First-principles data

[DFT-PBE] TiPbCu2O4 in I-4m2, tetragonal, at a pressure of 20 GPa: lattice parameter along the a axis = 4.093 Å, cell parameter along the c axis = 11.03 Å, calculated density = 8.017 g/cm3, ⟨d_NN⟩ = 2.029 Å, min. O–1NN distance = 1.877 Å, distance from oxygen to the furthest atom in its first coordination sphere = 2.047 Å
[MACE-MPA-0 (machine-learned potential)] HfMoCN in P3m1: bulk elastic modulus = 259 GPa
[DFT-HSE06] chalcopyrite AlAgTe2, uniaxial [100] strain of +3%, laterally clamped: calculated band gap E_g = 1.97 eV; vs measured: unstrained AlAgTe2 (I-42d): band gap 2.27 eV (300 K, room-temperature measurement quoted from Tell et al.)
[DFT-PBE] Zn2Cu3 in R-3m, rhombohedral, in the unit cell of Ag3Zn2: ⟨d_NN⟩ = 2.640 Å, mean bond length between the Cu site and its 12 nearest neighbours = 2.772 Å